formula & symmetry & case & functional & remark & result & expt. \\
\hline
gray antimony (Sb) & - & - & PBEsol & - & volume 30.0 Å³/atom & volume = 30.20 Å³/atom (diffraction) \\
double perovskite MgLa$_{2}$PtO$_{6}$ & - & calcium atom occupying a magnesium lattice site, 1 in 4 & r2SCAN & - & substitution energy 0.19 eV & - \\
trigonal Ba$_{2}$Zn$_{2}$O$_{2}$SeTe & P3m1 & - & PBEsol & doubtful & mean electronic relative permittivity 6.035; long-wavelength refractive index (mean over directions) 2.457 & - \\
orthorhombic La$_{7}$Bi$_{3}$N$_{2}$ & Cmmm & (010) facet, 12.7 Å film & r2SCAN & - & work function 2.51 eV & - \\
orthorhombic ordered Cd$_{0.75}$Hg$_{0.25}$S & Pmn2$_{1}$ & - & PET-OMAD-S (machine-learned potential) & - & volume 24.9 Å³/atom & - \\
tetragonal NbPd$_{2}$Al$_{3}$ & P4/mmm & (101) facet, 14.1 Å film & HSE06 & - & work function 4.46 eV & - \\
triclinic SrLaCuSe$_{3}$ & P$\bar{1}$ & - & r2SCAN & - & lattice constant a 4.180 Å; lattice constant b 8.881 Å; lattice constant c 9.102 Å & - \\
monoclinic ordered Cd$_{0.2}$Zn$_{0.8}$Se$_{0.2}$Te$_{0.8}$ & Cm & neutral cadmium on the tellurium site (site 4 of 4), 30-atom cell & LDA & - & calculated gap between filled and empty levels 0.000 eV; calculated widest gap near the Fermi level 0.265 eV & - \\